According to r2SCAN+rVV10, monoclinic Sn2BaS3 (P21/m) has a theoretical band gap of 1.53 eV.
At the HSE06 level, monoclinic V2Mg2O7 (C2/c) shows a theoretical band gap of 4.84 eV.
At the r2SCAN level, B1 BaTe shows a theoretical band gap of 2.00 eV.
According to QSGW, monoclinic wolframite NbScO4 has a theoretical band gap of 6.63 eV. Experiment gives it a band gap of 4.8 eV (monoclinic wolframite-type, powder, UV-vis diffuse reflectance).
According to r2SCAN+rVV10, hexagonal Ga2TeSe (P-6m2) has a theoretical band gap of 0.62 eV. When GaTe0.5Se0.5 (alloy, monoclinic, C2/m) is measured, the band gap is 1.8 eV (nanostructure, photoluminescence).
According to r2SCAN+U, rhombohedral AlNi3O6 (R3) has a theoretical band gap of 0.00 eV.
According to HSEsol, orthorhombic Cu2GeTeSe2 (Cmc21) has a theoretical band gap of 0.84 eV.
According to HSE06, orthorhombic MnK2Te2 (Ibam) has a theoretical band gap of 3.20 eV.
According to HSE06, rhombohedral Al6Ge5 (R-3c) has a theoretical band gap of 0.83 eV.
At the HSE06 level, tetragonal HgCaSi2P4 (I-4) shows a theoretical band gap of 1.16 eV.
According to DD-r2SCANH with spin-orbit coupling, chalcopyrite GaCuTe2 (I-42d) has a theoretical band gap of 1.00 eV. In experiments on it, the band gap is 1.18 eV (chalcopyrite).
At the HSE06 level, NiAs2O6 (P-31m) shows a theoretical band gap of 4.62 eV.
According to HSE06, CdGaON (Pca21) has a theoretical band gap of 1.69 eV.
At the HSE06 level, monoclinic NbMgLaSrO6 (Pc) shows a theoretical band gap of 5.17 eV.
At the HSEsol level, spinel ZnFe2O4 (Fd-3m) shows a theoretical band gap of 2.25 eV. As measured, it has a band gap of 1.9 eV (spinel).
According to HSE06, 1:2 ordered perovskite Ta2ZnBa3O9 has a theoretical band gap of 4.99 eV.